First-principles data

r2SCAN0 predicts that orthorhombic BiNbO4 has a calculated least direct gap of 5.52 eV. In experiments on BiNbO4 (P-1), the band gap is 3.36 eV (powder, diffuse reflectance).
vdW-DF3-opt2 predicts that zircon TbVO4 (remark: 4f levels left out) has a calculated least direct gap of 2.89 eV.
G0W0 from r2SCAN predicts that perovskite BaZrS3 (structure relaxed with r2SCAN+rVV10) has a calculated least direct gap of 2.07 eV. When it is measured, the band gap is 1.81 eV (distorted perovskite, ceramic, 300 K, photoluminescence).
r2SCAN0 gives rocksalt CaSe [No. 225] (structure relaxed with r2SCAN+rVV10) a calculated least direct gap of 5.02 eV. When it is measured, the smallest direct gap is 4.9 eV (NaCl structure, 2 K, at X).
PBE0 gives Mg2Pb [No. 225] a calculated least direct gap of 1.16 eV.
vdW-DF-cx gives CsBi3Se5 [No. 62] a calculated least direct gap of 1.07 eV.
HSEsol gives PrAlO3 [R-3c] (remark: 4f levels left out) a calculated least direct gap of 5.51 eV.
DD-RSH-CAM with spin-orbit coupling predicts that cubic RuSe2 (based on the r2SCAN crystal structure) has a calculated least direct gap of 1.27 eV.
PBE0 predicts that laurite (RuS2) has a calculated least direct gap of 3.16 eV. As measured, it has a smallest direct gap of 1.85 eV.
HSE06+D3 gives A-type Pr2O3 [P-3m1] (remark: 4f levels left out) a calculated least direct gap of 5.54 eV.
r2SCANh predicts that HT-LiCoO2 (using the r2SCAN+U-optimized structure) has a calculated least direct gap of 3.46 eV.
RPBE predicts that K2O2 [No. 64] has a calculated least direct gap of 2.39 eV.